Calculated properties

We ran PET-OMat-S (machine-learned potential) on IrCo3GeSi3 (space group R3) and found that its modulus of rigidity (Hill average) is 83.87 GPa, its Young's modulus E in the Hill approximation is 220.9 GPa, its C11 is 309.4 GPa, its C12 is 146.7 GPa, its C13 is 137.0 GPa and its C33 is 352.4 GPa.
When ordered Sn0.25Si0.75C (space group P-43m, No. 215) (at 4 GPa) is calculated with PBEsol, the cell parameter a is 4.494 Å, the density ρ is 4.594 g/cc, the nearest-neighbor distance averaged over all atoms is 1.926 Å, the shortest Si–neighbor distance in the first coordination shell is 1.902 Å, the maximum first-shell Si–neighbour separation r_max is 1.902 Å and the relative change in volume ΔV/V_0 is -1.936 %.
When zircon-type YPO4 is calculated with HSE06@PBE, the calculated E_g is 7.9 eV. Experiment gives YPO4 (I41/amd) an optical gap of 8.55 eV (powder, 7 K, exciton peak in VUV luminescence excitation spectrum).
When Ni4GeSi (space group Pmmn) (-0.8% uniaxial strain along [010]) is calculated with PBE, the calculated E_g is 0.0 eV.
When HfGe3O8 (space group P-42m, No. 111) (on the lattice of HfSn3O8) is calculated with r2SCAN, the average electron effective mass is 0.17 m_e.
When CoCu3Al3 (space group Imm2) is calculated with MACE-MPA-0 (machine-learned potential) (remark: without LO-TO splitting), the highest-frequency Γ mode without LO–TO splitting is 326 cm-1.
When Sc3In2AlN6 (space group P3m1) is calculated with PET-MAD-S 1.6 (machine-learned potential) (remark: without LO-TO splitting), the highest-frequency Γ mode without LO–TO splitting is 732 cm-1.
We ran PBE+rVV10L on HfVSe4 (space group P4/mmm, No. 123) and found that its volume is 22 Å3/atom.
When ReWMo2S8 (space group P-6m2, No. 187) is calculated with r2SCAN, the density of states N(E) averaged over approximately E_F ± 0.4 eV is 0.240 states/eV per atom.
When Ru2RhNi (space group P2/m, No. 10) (at 5 GPa) is calculated with revTPSS, the density of states N(E) averaged over approximately E_F ± 0.2 eV is 1.256 states/eV per atom and the mean Fermi speed is 3.708 10⁵ m/s.
When Ta2NbN3 (space group P-6, No. 174) is calculated with PET-OMat-S (machine-learned potential), the modulus of rigidity (Hill average) is 175.4 GPa, the Young's modulus E in the Hill approximation is 440.2 GPa, the C11 is 504.3 GPa, the C12 is 213.0 GPa, the C13 is 159.9 GPa and the C33 is 622.8 GPa.
We ran PET-MAD-S 1.6 (machine-learned potential) on LiSbS2 (space group C2/c, No. 15) and found that its formation energy from the elements is -0.8 eV per atom.
We ran MACE-MPA-0 (machine-learned potential) on RuAl4 (space group C2/m, No. 12) (at 10 GPa) and found that its volume is 14 Å3/atom.
We ran PBE on La3YO6 (space group P3m1) (-2% uniaxial strain along [1-100]) and found that its cell parameter a is 3.841 Å, its cell parameter along the c axis is 12.28 Å, its density ρ is 6.259 g/cc, its nearest-neighbor distance averaged over all atoms is 2.361 Å, its shortest La–neighbor distance in the first coordination shell is 2.325 Å and its maximum first-shell La–neighbour separation r_max is 2.720 Å.
When BaSrTi2O6 (space group P4/mmm, No. 123) is calculated with PET-OMAD-S (machine-learned potential), the volume is 12 Å3/atom.
We ran PBEsol on SrCaTi2O6 (space group I-42m, No. 121) (remark: doubtful) and found that its average electron effective mass is 0.80 m_e.
When TiGeO4 (space group P-421m, No. 113) (on the lattice of SnGeO4) is calculated with r2SCAN, the direction-averaged hole mass m_h (harmonic mean) is 1.728 m_e.
When Ti2PtNiSi2 (space group Pmn21) (-0.75% biaxial strain in the (010) plane) is calculated with BLYP, the calculated E_g is 0.0 eV.
We ran PBE+D4 on In2GaAlS6 (space group P-6m2, No. 187) and found that its formation energy from the elements is -0.7 eV per atom.
We ran PBE on ZrVMoN3 (space group P3m1, No. 156) (at 4.5 GPa) and found that its volume is 10 Å3/atom.
When ordered In0.75Al0.25N (space group R3m, No. 160) is calculated with MACE-MPA-0 (machine-learned potential), the volume is 15 Å3/atom.
When ZrSiO (space group P4/nmm, No. 129) is calculated with PBEsol, the formation energy from the elements is -1.9 eV per atom.
We ran PBE on K2TaNbO6 (space group Fm-3m) (-1.6% biaxial strain in the (001) plane) and found that its strain energy E_s is 10.00 meV atom⁻¹ and its average in-plane normal stress (+ tensile, − compressive) is -7.788 GPa.
When NaMg14V (space group P-6m2, No. 187) is calculated with PBEsol, the volume is 22 Å3/atom.
When BaPbSn2O6 (space group P4/mmm, No. 123) is calculated with MACE-MPA-0 (machine-learned potential), the modulus of rigidity (Hill average) is 79.01 GPa, the Young's modulus E in the Hill approximation is 198.8 GPa, the C11 is 241.8 GPa, the C12 is 85.85 GPa, the C13 is 82.47 GPa and the C33 is 248.3 GPa.
We ran LDA on FePd (space group R-3m, No. 166) (-1% biaxial strain in the (10-10) plane) and found that its net magnetization is 1.6 μ_B/atom. Measurements on unstrained FePd (disordered fcc, Fm-3m) find a saturation moment per atom of 1.5 μB (298 K, atomically disordered).
We ran PW91 on B2 ScAg (space group Pm-3m, No. 221) and found that its volume is 20 Å3/atom. Measurements on it find a volume of 19.86 Å³/atom (diffraction).
When Ba3HfTi2O9 (space group Pmm2) (+0.8% uniaxial strain along [010]) is calculated with PBEsol (remark: doubtful), the direction-averaged hole mass m_h (harmonic mean) is 1.216 m_e.
When B2NSb (space group P3m1) is calculated with PBEsol, the density ρ is 5.582 g/cc, the nearest-neighbor distance averaged over all atoms is 1.777 Å, the cell parameter a is 3.170 Å, the cell parameter along the c axis is 5.379 Å and the mean bond length between the Sb site and its 4 nearest neighbours is 2.175 Å.
When Ca2MnVO6 (space group P4/mmm, No. 123) is calculated with PET-OMat-S (machine-learned potential), the volume is 11 Å3/atom.
When Be2YNbSi2 (space group P-3m1, No. 164) (+2% biaxial strain in the (0001) plane, other dimensions held) is calculated with PBEsol, the nearest-neighbor distance averaged over all atoms is 2.405 Å, the shortest Y–neighbor distance in the first coordination shell is 2.944 Å and the maximum first-shell Y–neighbour separation r_max is 3.021 Å.
When EuAgO2 (space group R-3m) is calculated with LDA, the density of states N(E) averaged over approximately E_F ± 0.2 eV is 1.233 states/eV per atom, the mean Fermi speed is 0.853 10⁵ m/s, the spin polarization near E_F is 100 % and the highest spin magnetic moment among all atomic sites is 6.078 μ_B.